Calculated properties

compound	space group	system	functional	result	experiment
Y4ZnSe3	Pm-3m	neutral Se interstitial, 32-atom cell	HSE06 hybrid DFT	theoretical electronic gap between occupied and empty levels 0.000 eV	-
Au2 Mg1 Sc1	P6$_3$/mmc	(11$\bar{2}$0) surface plane, 11.3 Å film	r2SCAN meta-GGA	theoretical band gap 0.0 eV	-
δ-Ni$_2$Al$_3$	-	-	r2SCAN meta-GGA	unit-cell edge length a 4.004 Å; unit cell dimension c 4.859 Å; density 4.883 g/cm³; mean NN distance 2.419 Å; average distance from Ni to its 11 nearest neighbors 2.528 Å	a = 4.036, c = 4.896 Å, density = 4.9 g/cm³
Ag2 F8 Ga1 Ni1	Cmmm	-	r2SCAN+rVV10	electronic DOS in a window of about ±0.4 eV centered on the Fermi energy 0.321 states/eV per atom; electron spin polarization in an energy window around E$_F$ 50.24 %; maximum local spin moment 1.543 μB	-